With PBEsol, we obtain for B1 O4 V1 (#82) (uniaxial strain ε = +0.8% along [110]) a harmonic average of the effective mass of holes over crystal directions of 2.152 m0, a strain energy E_s of -0.034 meV atom⁻¹ and a uniaxial stress (tension positive) of 0.335 GPa.
Calculations on Mn1 Zn3 (#123) with PBE yield a unit cell dimension a of 3.902 Å, a cell length c of 3.664 Å, a density of 7.476 g/cm³ and a mean nearest-neighbor separation of 2.676 Å.
With LDA, we obtain for Ga1 In2 Sb3 (#119) a softest optical mode frequency at q = 0 (negative if unstable) of 38.71 cm-1.
With PBE+D3(BJ), we obtain for Ga2 In6 S3 Se5 (#6) (ε_biax = -0.8% in the (001) plane) a harmonic average of the effective mass of holes over crystal directions of 0.225 m0, a strain energy E_s of 1.015 meV atom⁻¹ and a direction-averaged in-plane stress σ_ip (positive for tension) of -0.713 GPa.
Calculations on Mo1 O6 Te1 (#11) with PBE (remark: doubtful) yield a mean density of states in a window of roughly ±0.4 eV centred on E_F of 0.165 states/eV per atom.
With B3LYP, we obtain for layered hexagonal AlN (P63/mmc) (-2.4% uniaxial strain along [0001]) a computed lowest direct band-gap energy E_dir of 5.372 eV. As measured, AlN (F-43m) has a smallest direct gap of 5.93 eV (film, spectroscopic ellipsometry).
With PET-OMAD-S (machine-learned potential), we obtain for zinc-blende AlP (F-43m) an atomic volume of 20 Å^3/atom.
With PBE, we obtain for CsLi3S2 (P-3m1) a θ_D^el of 136.8 K.
With revPBE, we obtain for orthorhombic tridymite (SiO2) (C2221) a computed energy band gap of 5.6 eV. As measured, SiO2 (hexagonal, P3121) has a band gap of 8.9 eV (direct).
Calculations on silver chromium disulfide (#160) (in the ferromagnetic phase) with PBEsol yield an atomic volume of 17 Å^3/atom. Experimentally, AgCrS2 (R3m) has a volume of 17.93 Å³/atom (4 K, diffraction).
With PBE, we obtain for La1 Lu1 O2 S1 (#156) (ε_biax = -0.75% in the (0001) plane) (remark: without LO-TO splitting) a highest optical phonon frequency at Γ of 671 cm-1.
Calculations on zinc aluminum selenide (#121) with PET-OMAD-S (machine-learned potential) yield an atomic volume of 23 Å^3/atom. Experiment gives ZnAl2Se4 (I-4) a volume of 23.58 Å³/atom (diffraction).
With PBE, we obtain for Co3 Mo1 Ni3 Ta1 (#6) (ε_biax = -2.25% in the (001) plane) a unit cell dimension a of 4.979 Å, a cell length b of 4.063 Å, a cell length c of 5.186 Å, a density of 11.29 g/cm³, a mean nearest-neighbor separation of 2.458 Å and a minimum first-shell distance around Mo of 2.483 Å.
Calculations on FeVO3 (R3c) (+3% biaxial strain in the (0001) plane) with r2SCAN yield a total magnetic moment per atom of 1.2 μB/atom. In experiments on unstrained FeVO3 (phase not stated), the saturation moment per atom is 0.03 μB (4.2 K, at 11 kG, weak net moment, vibrating coil magnetometer).
With HSE06@PBE, we obtain for calcite-type indium borate a computed energy band gap of 4.6 eV. When it is measured, the band gap is 5.4 eV (powder).
Calculations on FeBN2 (P-3m1) with r²SCAN+rVV10 yield a computed energy band gap of 0.0 eV.
With PET-OMat-S (machine-learned potential), we obtain for AgAl7 (P-6m2) a C44 of 3.46 GPa and a Poisson's ratio ν_H in the Hill approximation of 0.435.
With PET-OMat-S (machine-learned potential), we obtain for cobalt monosilicide (#225) an atomic volume of 13 Å^3/atom.
Calculations on Fe3 N1 Rh1 (#221) with RPBE yield a total magnetic moment per atom of 1.9 μB/atom. As measured, it has a net moment of 1.66 μB/atom (from the saturation magnetisation).
With r²SCAN+D3(BJ)-ATM, we obtain for ordered ZnS₀.₆Se₀.₄ (#160) (P = 2 GPa) an average electron effective mass of 0.18 m0.
With PBEsol, we obtain for Co1 Pt1 Si4 (#166) (P = 10 GPa) an atomic volume of 13 Å^3/atom.
Calculations on As6 B5 Ga1 (#25) (uniaxial strain ε = -3% along [001]) with r²SCAN+D3(BJ) yield an atomic volume of 15 Å^3/atom.
With LDA, we obtain for La2 O6 Pb1 Sn1 (#148) (ε_biax = +1% in the (0001) plane) a computed lowest direct band-gap energy E_dir of 2.542 eV.
Calculations on wurtzite mercury telluride with PBEsol yield a ΔH_f of -0.1 eV atom⁻¹. In experiments on HgTe (F-43m), the formation enthalpy is -7.6 kcal/mol (298 K).
Calculations on Ge3Si3N8 (Pm) (-0.5% uniaxial strain along [001]) with rev-vdW-DF2 yield an average electron effective mass of 0.37 m0.
Calculations on CsCl-type HfRu with revPBE yield an atomic volume of 17 Å^3/atom. Measurements on it find a volume of 16.77 Å³/atom (diffraction).
With PBE, we obtain for a 2D slab of S2 Se2 Sn1 Zr1 an ionisation energy of 6.2 eV.
With PET-MAD-S 1.6 (machine-learned potential), we obtain for Ta5HfC6 (P-3m1) a C44 of 205.3 GPa.
With PBEsol, we obtain for C3 Nb1 Ta1 Ti1 (#164) (P3̄m1-ordered, unlike-pair fraction 33%) a ΔH_f of -0.8 eV atom⁻¹.
Calculations on Ag4AlVO6 (F222) with HSE06 yield a computed energy band gap of 1.2 eV.
With rigid-ion Morse (force field), we obtain for Sr2TiSnO6 (P4mm) (+1.5% biaxial strain in the (001) plane) (remark: doubtful) an atomic volume of 13 Å^3/atom.
With PET-OMat-S (machine-learned potential), we obtain for Hg1 Lu1 V1 (#107) (remark: not the ground state; without LO-TO splitting) a highest optical phonon frequency at Γ of 155 cm-1.